First-principles data

- W2Nb2C3 [I4/mmm], neutral O interstitial, 35-atom cell: DFT-PBEsol DOS within ~0.4 eV of EF 0.442 states/eV per atom
- rhombohedral ordered Ga₀.₄Al₀.₆P₀.₆As₀.₄ [R3m], (112̄0) surface plane, slab thickness = 7.9 Å: PBE+D3 ionization energy 5.53 eV
- trigonal ordered Mg₀.₂₅Cd₀.₂₅Zn₀.₅O [P3m1], (112̄0) surface plane, slab thickness = 8.3 Å: DFT (LDA) ionization energy 5.73 eV
- monoclinic NiRuSi₄ [C2/m], (100) surface plane, slab thickness = 12.4 Å: DFT-PBE calculated band-gap energy 0.00 eV
- monoclinic ordered Sr₀.₅Ca₀.₅Ni₂As₂ [C2/m], (010) surface plane, slab thickness = 4.1 Å: DFT-PBEsol calculated band-gap energy 0.00 eV
- trigonal Al₃PAs₂ [P3m1], (112̄0) surface plane, slab thickness = 5.9 Å: DFT-r2SCAN electron affinity 5.10 eV
- C54-titanium disilicide, point defect Ga(Si), doped with 4.17% gallium: DFT-PBEsol a 4.770 angstrom, lattice parameter b 8.193 angstrom, lattice parameter c 8.525 angstrom, avg. dopant–NN distance (10 neighbors) 2.679 angstrom, change in average atomic volume 0.662 %
- L12 PdAu3 [Pm-3m], (111) surface, 9.5 Å film: DFT-PBE mean nearest-neighbor separation 2.868 angstrom, height difference between the highest and lowest nuclei in the film 7.120 angstrom, separation of the closest pair of atoms 2.853 angstrom
- cubic europium monotelluride [Fm3̄m], (001) surface plane, slab thickness = 9.6 Å: revPBE (remark: doubtful: it includes the strain energy of another functional's geometry) γ_surf 0.15 J/m^2
- layered hexagonal aluminium nitride, (101̄0) surface plane, slab thickness = 14.3 Å: PBE+D3(BJ) ionization energy 4.61 eV; vs lab value: AlN (P63mc): ionisation energy = 9.5 eV (air-exposed epitaxial film, unchanged after sputter and anneal, synchrotron ARUPS)
- TiNb4AlC2 [P-6m2], (11-20) surface, 4.6 Å film: vdW-DF-cx DOS within ~0.2 eV of EF 0.845 states/eV per atom
- tetragonal Ni₆CoMn [P4/mmm], point defect Ni(Co)⁰, 32 atoms per supercell: DFT-PBEsol average displacement of first-nearest-neighbor atoms away from the defect site 0.008 angstrom, maximum displacement of a host atom from its unrelaxed position 0.010 angstrom
- monoclinic ordered InAl₀.₅Ga₂.₅NAs₃ [Cm]: DFT-PBE volumetric mass density 5.241 g/cm³, mean nearest-neighbor separation 2.245 angstrom, a 11.06 angstrom, lattice parameter b 7.917 angstrom, lattice parameter c 7.836 angstrom, cell angle beta (conventional cell) 90.08 °
- trigonal ordered CdSe₀.₅Te₀.₅ [P3m1], (112̄0) surface plane, slab thickness = 4.4 Å: TPSS ionization energy 5.75 eV
- monoclinic HgSnSe₂ [Cm], free-standing 2D crystal, 2L: r2SCAN+D3(BJ) (remark: doubtful) electron affinity 4.56 eV
- tetragonal WGeSi [I4mm], point defect Bi(Ge), substituted fraction x = 1/9: DFT-PBE DOS within ~0.4 eV of EF 0.214 states/eV per atom
- monoclinic ordered Hf₀.₇₅Ti₀.₂₅S₂ [P2/m], free-standing 2D crystal, 2L: PBE+D3(BJ) mean nearest-neighbor separation 2.493 angstrom, vertical distance between the top and bottom atoms 8.732 angstrom, mean spacing of neighbouring layers 5.739 angstrom
- monoclinic ordered In₀.₅Ga₀.₅Se [Cm], free-standing 2D crystal, 2L: DFT (LDA) (remark: doubtful) electron affinity 4.17 eV
- tetragonal CoFe₄ [I4/m], (110) surface plane, slab thickness = 4.5 Å: BLYP workfunction 3.33 eV
- orthorhombic ordered Na₂AuSb₀.₅As₀.₅ [Amm2]: revPBE+D3(BJ) (remark: doubtful: the gap is so narrow that the bands may be inverted) hole conductivity effective mass (directional harmonic mean) 0.206 m₀
- B2 ZnTi, (110) surface plane, slab thickness = 4.4 Å: DFT-PBEsol mean nearest-neighbor separation 2.590 angstrom, height difference between the highest and lowest nuclei in the film 3.026 angstrom, separation of the closest pair of atoms 2.532 angstrom
- tetragonal niobium monophosphide [I4₁md]: DFT-PBEsol a 3.319 angstrom, lattice parameter c 11.28 angstrom, volumetric mass density 6.620 g/cm³, mean nearest-neighbor separation 2.518 angstrom, separation of the closest pair of atoms 2.518 angstrom; vs lab value: a = 3.334, c = 11.378 Å (β, NbAs type), density = 6.54 g/cm³ (tetragonal, theoretical density)
- trigonal lanthanum yttriate [P3m1], at a (0001) biaxial strain of -1.2%: DFT-PBE a 3.766 angstrom, lattice parameter c 6.128 angstrom
- tetragonal B₃P₂As [I4̄m2]: MACE-MPA-0 (machine-learned potential) average volume per atom 12.3 Å^3/atom
- orthorhombic ordered Ba₀.₅Ca₀.₅Al₂ [Pmmm], point defect Alᵢ⁰, 24-atom supercell, elemental reference states: DFT-PBE defect formation energy 0.10 eV
- orthorhombic hafnium germanate [Cmmm], (100) surface plane, slab thickness = 6.6 Å: BLYP (remark: doubtful: it includes the strain energy of another functional's geometry) γ_surf 0.45 J/m^2
- monoclinic CdSbS₂Br [C2/m]: DFT-PBEsol average volume per atom 23.9 Å^3/atom; vs lab value: volume = 24.56 Å³/atom (293 K, diffraction)
- MnPtSb [F-43m], (110) surface, 6.6 Å film: BLYP highest spin magnetic moment among all atomic sites 4.053 μ_B
- AlSb [F-43m], (110) surface, 13.1 Å film: DFT-PBEsol γ_surf 0.63 J/m^2
- monoclinic ordered Ta₀.₅Nb₀.₅As₀.₅P₀.₅ [Pc]: DFT-PBEsol bulk modulus 198 GPa
- ordered GaSe₀.₅S₀.₅, free-standing 2D crystal: HSE06+D3(BJ) (remark: doubtful) electron affinity 3.31 eV
- orthorhombic CoPI [Pca2₁]: DFT (LDA) DOS within ~0.4 eV of EF 0.639 states/eV per atom